1. GaInCd₃O₆ in R3m, nitrogen replacing oxygen (site 5 of 6), 16.7% N: r²SCAN net spin moment of the cell 1 μB, largest spin moment on one atom 0.826 μB
2. 3R-InSe, lithium replacing selenium (site 1 of 2), 1 in 14: GGA-PBEsol calculated widest gap near the Fermi level 0.664 eV, calculated gap between filled and empty levels 0.000 eV; vs lab value: undoped InSe (R3m): band gap 1.26 eV (300 K, Photoluminescence)